Calculated properties

Compound & Symmetry & Case & experiment & Theory & Remark & Result \\
\hline
intermetallic FeNi₄Pt & Amm2 & - & - & GGA-PBEsol & - & total magnetic moment per atom 0.94 μ_B/atom \\
La2Cu2Zn4SiGe & Pmm2 & 1 + 1 superlattice & - & r²SCAN & - & average distance from Ge to its 5 nearest neighbors 2.518 Å \\
C1 Hf1 S1 Zr1 & P-6m2 & - & - & r²SCAN & - & density of states within about 0.4 eV of the Fermi energy 0.217 states/eV per atom \\
ordered GeIn₀.₅Ga₀.₅BiSe & P3m1 & superlattice, 2/2 stacking & - & HSE06+D3 & - & cell volume per atom 29.9 Å^3/atom \\
Ge2 Hf3 N1 Zr3 & P-31m & superlattice, 2/2 stacking & - & rev-vdW-DF2 & - & calculated band gap Eg 0.00 eV \\
NaCl-type ZnS & - & - & ZnS (10-layer polytype, P63mc): volume = 19.76 Å³/atom (diffraction) & SevenNet-l3i5 (machine-learned potential) & - & cell volume per atom 16.8 Å^3/atom \\
YSe2 & Immm & - & - & MACE-MPA-0 (machine-learned potential) & - & cell volume per atom 25.0 Å^3/atom \\
Ir4GaSn2Pb & P-6m2 & 1 + 1 superlattice & - & HSE & - & calculated band gap Eg 0.00 eV \\
Pd2Si & Fm-3m & - & Pd2Si (P-62m): Debye temperature = 337 K (calorimetric, low-temperature specific heat) & PET-OMat-S (machine-learned potential) & - & Debye temperature from elastic constants 274.3 K \\
Re2S2TeSe & Imm2 & 1 + 1 superlattice & - & r²SCAN & - & heat of formation -0.49 eV per atom \\
CsGdSe2 & R-3m & - & - & HSE & - & total magnetic moment per atom 1.75 μ_B/atom \\
calcium cadmium phosphide CaCdP & C2/m & - & - & vdW-DF3-opt1 & doubtful: it includes the strain energy of another functional's geometry & heat of formation -0.75 eV per atom \\